Compound; Symmetry; Case; Theory; Remark; Volume [Å³ per atom]; measured
silver copper vanadium selenide (AgCu2VSe4); P-42m; -; DFT-r2SCAN; -; 24.0; -
cadmium indium tin oxide (CdIn2SnO6); R3; -; DFT-PBEsol; -; 12.8; -
BaGa4 intermetallic; I4/mmm; -; r2SCAN+D3(BJ); -; 22.1; volume 22.48 Å³/atom (diffraction)
ordered Sn0.5Ge0.5S0.25Te0.75; R3m; (0001) biaxial strain, ε = -1.5%; DFT-PBEsol; -; 26.4; -
MgSbTe2Br; C2/m; -; PET-OMat-S (machine-learned potential); -; 33.0; -
TaWPd2 intermetallic; P4mm; -; vdW-DF3-opt1; -; 15.7; -
TiGeO4; I-4m2; (110) biaxial strain, ε = -3.6%; DFT-HSE06; -; 10.5; -
IrIn2 intermetallic; Fm-3m; -; DFT-PBEsol; -; 21.1; -
titanium vanadium silicide (Ti2VSi3); Amm2; (100) biaxial strain, ε = -0.8%; PET-OMat-S (machine-learned potential); -; 14.0; -
LaScCN2O2; P3m1; -; DFT-HSE06; -; 14.1; -
indium bismuth telluride (In2Bi2Te5); P-3m1; -; DFT (LDA); -; 30.4; -
ordered Ga0.5Al0.5As; Cm; -; r2SCAN+SOC; -; 22.8; -
LuSi2TaO8; I-4; -; DFT-PBEsol; -; 9.7; -
zincblende gallium mononitride; F-43m; -; LAK; -; 11.8; GaN (P63mc): volume 11.52 Å³/atom (diffraction)
α-trigermanium tetranitride; -; +2.4% [11-20] uniaxial strain; r2SCAN+D3(BJ); -; 12.4; -
potassium iridium telluride (KIrTe2); P-3m1; -; DFT-HSE06; -; 28.1; -
Ti2AgAl3 intermetallic; P2/m; -; DFT-r2SCAN; -; 16.0; -
silver chromium indium oxide (Ag2CrInO4); C2/m; -; DFT-r2SCAN; not the ground state; 13.3; -
NaMgAs; P4/nmm; -; CAM-B3LYP; -; 22.4; volume 23.18 Å³/atom (diffraction)
titanium nickel germanide (TiNiGe); Pnma; -1% [010] uniaxial strain; MACE-MPA-0 (machine-learned potential); -; 14.1; -
scandium rhodium germanide (ScRhGe); P-62m; -; DFT-r2SCAN; -; 16.4; -
cesium yttrium mercury fluoride (CsYHgF6); P312; +2% [0001] uniaxial strain; DFT-PBEsol; -; 22.4; -
Sc3TiIr4 intermetallic; P4/mmm; -; DFT-PBEsol; -; 15.9; -
Sc2Sn intermetallic; I4/mmm; -; HISS; -; 23.2; -